Calculated properties

When orthorhombic CdSnPAs (I212121, no. 24) (+1% biaxial strain parallel to (100)) is calculated with GGA-PBEsol (remark: without LO-TO splitting), the highest optical phonon frequency at Γ is 314 cm-1.

Experimentally, ZnGeN2 (Pna21) has a highest zone-centre phonon of 785.9 cm⁻¹ (single crystal, polarized micro-Raman). When rhombohedral ZnGeN2 (R-3m, no. 166) is calculated with GGA-PBEsol (remark: without LO-TO splitting), the highest optical phonon frequency at Γ is 628 cm-1.